| crystal | symmetry | case | functional | remark | result | measured |
|---|---|---|---|---|---|---|
| PbTe | P63/mmc | - | PBEsol | - | volume 33.7 Å³/atom | PbTe (Fm-3m): volume = 33.36 Å³/atom (120 K, diffraction) |
| perovskite F3KMg | Pm-3m | neutral Mg-site vacancy, 40 atoms per supercell | r2SCAN | - | mean outward shift of the defect site's first shell of neighbours 0.078 Å; largest shift of a host atom 0.091 Å | - |
| InN6Sc5 (1 0 0) surface | C2/m | 9.5 Å thick film | PBEsol | - | electron affinity 3.01 eV | - |
| rutile TiO2 | P42/mnm | (001) surface, 8.9 Å film | PBEsol | doubtful: it includes the strain energy of another functional's geometry | surface energy 1.26 J/m2 | TiO2 (rutile, P42/mnm): mean surface energy = 2.2 J/m² (surface enthalpy) |
| CrNaS2 | P-3m1 | - | PBEsol | - | largest spin moment on one atom 2.715 μB | CrNaS2 (O3-type layered, rhombohedral, R-3m): ordered moment = 3 μB (for Cr, quoted experimental value) |
| MnPtS2Se2 | - | two-dimensional (2D) nanosheet | PBE | - | net moment 0.50 μB/atom | - |
| BiSbSe2Te | R3m | - | r2SCAN+D3(BJ) | - | mean electron mass 0.14 m_e | - |
| Hf2N3Zr2 | R3m | C dopant on a N site (next to 6 Hf), 1/12 substitution | PBE | doubtful: it includes the strain energy of another functional's geometry | substitution energy 1.51 eV | - |
| ZrHf3O8 | P2/m | neutral O vacancy (site 2 of 4), 24-atom cell, from the pure elements | r2SCAN | doubtful | defect formation energy 7.42 eV | - |
| α-AgGaO2 | R-3m | (10-10) surface, 3.5 Å film | PBEsol | - | surface energy 1.73 J/m2 | - |
| MgCd2Zn3O6 | Cm | - | PBEsol | - | energy of formation -1.48 eV/atom | - |
| GdNiSi | P4/nmm | - | PBEsol | - | net moment 2.49 μB/atom | - |
| MoN | P63/mmc | In substituting for Mo (site 2 of 2), 1 in 16 | PBE | - | substitution energy 3.07 eV | - |
| HfVO4 | Pc | - | HSEsol | - | net moment 0.17 μB/atom | - |
| BiSbSeTe2 | R3m | Sn substituting for Sb, under +2.4% of biaxial strain in the (0001) plane, 14.3% Sn | PBE+D3(BJ) | doubtful: the moment doesn't fit the electron count, so bands are partly filled on this k-mesh | net spin moment of the cell 0.812 μB; largest spin moment on one atom 0.097 μB | - |
| BiSbTe3 | R3m | two-dimensional (2D) nanosheet, layer number N = 1 | PBE+D3(BJ) | - | electron affinity 4.26 eV | - |
| HfNi2Si2 | I4/mmm | (100) surface, 5.6 Å film | PBEsol | - | work function 4.67 eV | - |
| Ge2La2SnZn6 | Amm2 | - | r2SCAN | - | volume 20.1 Å³/atom | - |
| GeO4Ti | Cmmm | - | PBE | doubtful | static permittivity 146.0 | - |
| CaCuZn4 | Cmmm | - | PBEsol | - | volume 16.3 Å³/atom | - |
| W4S7Te | P3m1 | neutral W vacancy (site 3 of 4), 36-atom cell | GFN1-xTB (tight binding) | - | computed widest gap near the Fermi level 0.229 eV; computed gap between filled and empty levels 0.229 eV | - |
| Ag2Pd (0 0 1) surface | Immm | 17.3 Å thick film | PET-MAD-S 1.6 (machine-learned potential) | - | surface energy 1.18 J/m2 | - |
| InLiO | Cmmm | neutral In-site vacancy, biaxially strained by -0.8% in the (110) plane (ordered-cell indices), supercell of 24 atoms, chemical potentials of the pure elements | WC | doubtful: it includes the strain energy of another functional's geometry | defect formation energy 0.50 eV | - |
| Pb2SSe | P4/nmm | (100) surface, 4.2 Å film | r2SCAN | - | surface energy 0.21 J/m2 | - |
| MgGeBr6 | R3 | sheet, 1 layer | SevenNet-0+D3(BJ) (machine-learned potential) | - | cleavage energy 0.15 J/m2 | - |
| Al2GaInN4 | P-42m | Hg dopant on an Al site, 1/8 substitution | PBEsol | - | substitution energy 6.22 eV | - |
| AgScSn | P31m | Al dopant on a Sn site (next to 6 Ag and 3 Sc), 1/9 substitution | LDA | doubtful: it includes the strain energy of another functional's geometry | substitution energy -0.10 eV | - |
| CdO2Zn | P4/mmm | - | LDA | - | bulk modulus 183 GPa | - |
| In2SSe | P63mc | two-dimensional (2D) nanosheet, layer count 3 | optB88-vdW | - | computed band gap 0.87 eV | - |
| AgP2S6Sc | P-31c | two-dimensional (2D) nanosheet, layer count 2 | PBE+D3(BJ) | doubtful: the result may have an error that comes from the set-up or the analysis | hole mass (harmonic mean over directions) 0.905 m_e | - |
| Ge2W (1 1 0) surface | I4/mmm | 7.0 Å thick film | RPBE | doubtful: it includes the strain energy of another functional's geometry | surface energy 1.49 J/m2 | - |
| 2H-MoTe2 | P63/mmc | sheet, 1 layer | SCAN | doubtful: it includes the strain energy of another functional's geometry | energy of formation -0.26 eV/atom | - |